Calculated properties

crystal  space group  case  measured  theory  calculated band gap [eV]
monoclinic Ga3AlO6  No. 8  [001] axis strained uniaxially by +0.75%  Al0.5Ga1.5O3 (alloy, monoclinic beta, C2/m): band gap = 5.15 eV (film, XPS energy loss onset)  HSE06@PBE  4.15
monoclinic GeSi5N8  No. 6  -2.4% biaxial strain in (001), no Poisson relaxation  -  GFN1-xTB (tight binding)  4.38
rhombohedral AgLuS2  No. 166  -  -  LDA (VWN)+SOC  1.73
MgZn2O3  I-4m2  -1.2% biaxial strain in the (001) plane  MgZn2O3 (alloy, P63mc): band gap = 3.99 eV (film, optical transmission)  DFT (r2SCAN)  1.94